First-principles data

Au2ZnGeS4 in I-42m (on the lattice of Au2ZnSnS4) was studied in HSE06, where its calculated band gap equals 0.47 eV.

Within PBE0, wurtzite cadmium telluride (+1% biaxial strain in the (11-20) plane) is found to have a calculated band gap of 2.04 eV. In experiments on CdTe (P63mc), the band gap is 1.47 eV (film, UV-Vis absorption).

ZnSnSeTe in P-6m2 was studied in HSEsol, where its calculated band gap equals 0.71 eV.

6H-cadmium iodide in No. 164 (-1.5% biaxial strain in the (0001) plane) was studied in LDA, where its calculated band gap equals 1.89 eV. In the lab, CdI2 (P63mc) shows a band gap of 3.2 eV (an indirect gap, at an unstated temperature, by optical absorption, on a single crystal).

Within HSEsol, orthorhombic Ba2O6SnTi in No. 38 (+0.8% uniaxial strain along [001]) is found to have a calculated band gap of 3.69 eV.

orthorhombic ordered Sr0.5Ca1.5ZnN2 in No. 38 (+1.5% biaxial strain in the (001) plane, other dimensions held) was studied in HSE06@PBE, where its calculated band gap equals 1.74 eV.

Within HSE06, monoclinic Al3GaN6Sc2 in No. 12 (C2/m order with 43% unlike pairs) is found to have a calculated band gap of 2.62 eV.

Within PBEsol+D3, cubic ordered MgTe0.25Se0.75 in No. 215 is found to have a calculated band gap of 2.21 eV.

Within PBE, half-Heusler IrMnSb (+2.4% uniaxial strain along [001]) is found to have a calculated band gap of 0.00 eV.

trigonal ordered In0.25Ga0.75Se in No. 156 (+2% biaxial strain in the (0001) plane, other dimensions held) was studied in HSE06+D3(BJ), where its calculated band gap equals 1.00 eV.

Within LDA (VWN), orthorhombic ordered Zr0.5Ti0.5Si in No. 65 is found to have a calculated band gap of 0.00 eV.

Within PBEsol, monoclinic Co6NiRu in No. 6 is found to have a calculated band gap of 0.00 eV.

Within r²SCAN, ZnCdTe2 in P-4m2 (+3.6% biaxial strain in the (001) plane, other dimensions held) is found to have a calculated band gap of 1.14 eV.

Ag2H2OSe in Pm was studied in PBE, where its calculated band gap equals 0.00 eV.

Within SCAN, GeSi2C2Sn in Cm (-3% uniaxial strain along [001], other dimensions held) is found to have a calculated band gap of 0.00 eV.

Within PBE, rhombohedral BiNaO6Sr3 in No. 167 (-1.2% uniaxial strain along [1-100]) is found to have a calculated band gap of 1.77 eV.

ScInSn2Al2O8 in Pm (at 3 GPa) was studied in rev-vdW-DF2, where its calculated band gap equals 1.17 eV.

rhombohedral GaN7Sc3Y3 in No. 160 (on the lattice of Y3Sc3InN7) was studied in LDA, where its calculated band gap equals 0.17 eV.

Within GLLB-SC, monoclinic HfO2 in P21/c (at 2.5 GPa) is found to have a calculated band gap of 7.03 eV. When HfO2 (monoclinic, P21/c) at ambient pressure is measured, the band gap is 5.8 eV.

Within HSE06, a two-dimensional (2D) nanosheet of ordered TiSeTe0.25S0.75 is found to have a calculated band gap of 0.17 eV.

Within WC, cubic PtTi in No. 221 (on the lattice of HfPt) is found to have a calculated band gap of 0.00 eV.

tetragonal Cd2Te3Zn in No. 119 was studied in PBEsol, where its calculated band gap equals 0.75 eV.

monoclinic ordered Ga0.25Al0.75N in No. 8 was studied in PBE0, where its calculated band gap equals 5.64 eV. Measurements on Ga0.25Al0.75N (alloy, wurtzite, P63mc) find a band gap of 5.25 eV (film, 300 K, deep-UV photoluminescence).

Within LAK, rhombohedral PdSb2Sn in No. 160 (+2.25% shear strain between [11-20] and [1-100]) is found to have a calculated band gap of 0.00 eV.